With r²SCAN+D3(BJ), we obtain for VTi2S2Se4 in P3m1 a volume per atom of 21.1 Å^3/atom.
Calculations on Hf₃Ge₂ in P4/mbm (10 GPa) with rSCAN yield a DOS near E_F (about ±0.2 eV) of 0.608 states/eV per atom.
Calculations on Sn₃Pb₃STe₅ in Cm with AM05 (remark: doubtful: it includes the strain energy of another functional's geometry) yield an enthalpy of formation of -0.32 eV per atom.
With GGA-PBEsol, we obtain for BaCu₂SnS₄ in I222 (4 GPa) a volume per atom of 21.0 Å^3/atom.
With r2SCAN meta-GGA, we obtain for Fe₅Si in P4/mmm a net magnetization of 2.05 μ_B/atom.
With r2SCAN meta-GGA, we obtain for PbMnO2 in R-3m a net magnetization of 0.00 μ_B/atom.
With GGA-PBEsol, we obtain for cubic pyrochlore Ca₂Ta₂O₇ (uniaxial [110] strain of -0.5%) a volume per atom of 12.8 Å^3/atom. When unstrained Ca2Ta2O7 (Fd-3m) is measured, the volume is 12.67 Å³/atom (diffraction).
With DFT-LDA, we obtain for V₂FeNi₃ in P4/mmm (at the lattice parameters of Mn₂FeNi₃) a DOS near E_F (about ±0.2 eV) of 0.819 states/eV per atom, a spin polarization ratio near the Fermi energy of 4.40 %, a largest on-site spin moment of 2.074 μB, a magnetocrystalline anisotropy per atom (positive favours an easy axis over an easy plane) of 0.025 meV atom⁻¹, a magneto-crystalline anisotropy energy (MAE) per volume (positive values favour an easy axis) of 0.397 MJ/m³ and an orbital part of the moment on the most strongly magnetic element of 0.034 μB.
With rev-vdW-DF2, we obtain for TiMoSnS₆ in R3 an enthalpy of formation of -0.82 eV per atom.
Calculations on HfTiNbSn in P4mm (ε_biax = -1.6% in the (001) plane) with r2SCAN meta-GGA yield a perpendicular strain ε_⊥ along the (001) normal of 1.583 %.
Calculations on anatase TiO₂ in I4₁/amd with r²SCAN+D3(BJ) yield an enthalpy of formation of -3.38 eV per atom. In the lab, it shows a formation enthalpy of -939.7 kJ/mol (anatase, 298 K).
With GGA-PBEsol, we obtain for Mg₂GaVO₆ in R3 (at the lattice parameters of Mg₂InVO₆) a static ε_r of 25.4.
With r2SCAN meta-GGA, we obtain for Ti3Pd3GeSi2 in Imm2 a mass per unit volume of 6.471 g/cm³, an average nearest-neighbour interatomic distance of 2.519 Å, a unit-cell parameter a of 4.151 Å, a unit cell dimension b of 12.46 Å, a c of 5.873 Å and a mean bond length between the Pd site and its 8 nearest neighbours of 2.543 Å.
Calculations on Mo3VS3Se5 in P3m1 with r²SCAN+D3(BJ) yield a DOS near E_F (about ±0.4 eV) of 0.203 states/eV per atom, a spin polarization ratio near the Fermi energy of -17.14 % and a largest on-site spin moment of 1.021 μB.
With BLYP, we obtain for VMoB₂ in Pm a DOS near E_F (about ±0.4 eV) of 0.465 states/eV per atom.
With GW (G0W0@PBE), we obtain for C₂N₂S in Pbca ((100) biaxial strain, ε_∥ = +3%, ε_⊥ = 0) a theoretical VBM–CBM gap of 7.00 eV.
With GGA-PBEsol, we obtain for Ti₃SnO₈ in P2 (uniaxial [100] strain of +0.75%) a theoretical min. direct gap of 2.529 eV.
Calculations on Li₂HPS₄ in P1 (uniaxial [100] strain of -2%) with HSE06 hybrid DFT (remark: doubtful: two programs disagree under PBEsol) yield a unit-cell parameter a of 5.278 Å, a unit cell dimension b of 5.520 Å, a shortest center-to-vertex distance in the H coordination polyhedron of 1.349 Å and a maximum first-shell bond length around hydrogen of 1.349 Å.
Calculations on ZnHfN2 in I41/amd with PET-MAD-S 1.6 (machine-learned potential) yield a stiffness matrix element C44 of 122.5 GPa, a ν_H of 0.259, a longitudinal sound speed in the polycrystalline material of 5.648 km s⁻¹, a v_t (polycrystal) of 3.219 km s⁻¹ and a Debye temperature from elastic wave velocities of 475.6 K.
With r2SCAN meta-GGA, we obtain for LaAlC in Cmcm a DOS near E_F (about ±0.2 eV) of 0.170 states/eV per atom.
Calculations on Y₄SeTe₅ in C2/m (ε_biax = +1.2% in the (010) plane) with GGA-PBEsol yield a volume per atom of 32.7 Å^3/atom.
With DFT-LDA, we obtain for CaRh₃Si₂ in P6/mmm (remark: without LO-TO splitting) a highest phonon wavenumber at q = 0 (without LO–TO splitting) of 434 cm⁻¹.
Calculations on WPd₆Ga in P4/mmm (ε_biax = -1% in the (100) plane) with GGA-PBEsol yield a volume per atom of 14.4 Å^3/atom.
With PET-OMat-S (machine-learned potential), we obtain for MnFeCoNi in R3m a lowest optical phonon frequency at Γ (imaginary shown as negative) of 106.6 cm⁻¹.
With GGA-PBEsol, we obtain for Cs₂K₂ZrSe₄ in C222 a theoretical min. direct gap of 2.421 eV.
With r2SCAN meta-GGA, we obtain for Pb₂FeTaO₆ in P4/mmm (ε_biax = -3.6% in the (110) plane) (remark: not the ground state) a reflectivity R(λ = 589 nm) of 22.28 %, a refractive index at 589 nm of 2.787, a refractive index at 193 nm of 2.232 and an imaginary part of the refractive index at 193 nm of 1.989.
With PET-OMAD-S (machine-learned potential), we obtain for Mo₂Ni in I4/mcm (ε_biax = +1.6% in the (001) plane) an elastic strain energy of 8.230 meV atom⁻¹ and a direction-averaged in-plane stress σ_ip (positive for tension) of 5.905 GPa.
With GGA-PBEsol, we obtain for Ru₂PtPdNi₄ in Pmm2 a volume per atom of 12.3 Å^3/atom.
With r2SCAN meta-GGA, we obtain for Sr₂Co₂In in Immm (ferromagnetic (001) planes stacked antiferromagnetically) a DOS near E_F (about ±0.4 eV) of 0.641 states/eV per atom, a largest on-site spin moment of 1.915 μB and a ΔE vs. the FM-initialized calculation of 10.04 meV per Co atom.
Calculations on As₄SO₇ in P-1 with HSE06+D3 yield a theoretical VBM–CBM gap of 4.31 eV.
Calculations on MgMnCu₄Zn₂ in P4/mmm (ε_biax = -3% in the (100) plane) with r2SCAN meta-GGA yield a c of 5.895 Å, a mass per unit volume of 7.603 g/cm³, an average nearest-neighbour interatomic distance of 2.491 Å, a shortest center-to-vertex distance in the Mn coordination polyhedron of 2.490 Å and a maximum first-shell bond length around manganese of 2.557 Å.
Calculations on In6Se3S2 in R-3m with PET-OMat-S (machine-learned potential) yield a modulus of rigidity (Hill average) of 15.72 GPa, a Young's modulus E in the Hill approximation of 41.05 GPa, a stiffness matrix element C11 of 61.57 GPa, a stiffness matrix element C12 of 25.06 GPa, a stiffness matrix element C13 of 26.00 GPa and a stiffness matrix element C33 of 43.77 GPa.